{"formula": "orthorhombic Ge5Si4C", "sg": "Imm2, #44", "case": "10 GPa", "xc": "GFN1-xTB (tight binding)", "mean atomic volume [A^3/atom]": 18.9}
{"formula": "orthorhombic Co3Pd4Ni", "sg": "Pmm2, #25", "case": "+0.5% [010] uniaxial strain", "xc": "EAM (force field)", "mean atomic volume [A^3/atom]": 13.2}
{"formula": "Sc2HfNiCu2Al3", "sg": "Amm2", "case": "+1.2% biaxial strain in the (001) plane", "xc": "GGA-PBEsol", "mean atomic volume [A^3/atom]": 16.1}
{"formula": "LiGaSe2", "sg": "Ibam", "expt.": "LiGaSe2 (Pna21): volume = 22.98 Å³/atom (diffraction)", "xc": "HSE06+D3", "mean atomic volume [A^3/atom]": 22.8}
{"formula": "Ti2TaCu6", "sg": "P6/mmm", "case": "at 1.5 GPa", "xc": "PET-OMAD-S (machine-learned potential)", "mean atomic volume [A^3/atom]": 12.9}
{"formula": "trigonal Pt3Pd2Cu", "sg": "P-3m1, #164", "case": "3 GPa", "xc": "MACE-MPA-0 (machine-learned potential)", "mean atomic volume [A^3/atom]": 14.7}
{"formula": "trigonal BaRh2S6", "sg": "P-31m, #162", "xc": "r2SCAN+SOC", "mean atomic volume [A^3/atom]": 21.0}
{"formula": "tetragonal UCu4Al8", "sg": "I4/mmm, #139", "xc": "GGA-PBEsol", "mean atomic volume [A^3/atom]": 14.9}
{"formula": "trigonal CrRhF6", "sg": "P-31c, #163", "xc": "r²SCAN", "mean atomic volume [A^3/atom]": 11.3}
{"formula": "hexagonal Pd3Sn", "sg": "P63/mmc, #194", "expt.": "Pd3Sn (Pm-3m): volume = 15.71 Å³/atom (diffraction)", "xc": "revTPSS", "mean atomic volume [A^3/atom]": 15.6}
{"formula": "orthorhombic BeAg2TiTe4", "sg": "Ama2, #40", "xc": "PET-MAD-S 1.6 (machine-learned potential)", "mean atomic volume [A^3/atom]": 29.1}
{"formula": "monoclinic ordered Ga0.4Sc0.6N", "sg": "C2/m, #12", "xc": "GGA-PBEsol", "mean atomic volume [A^3/atom]": 10.5}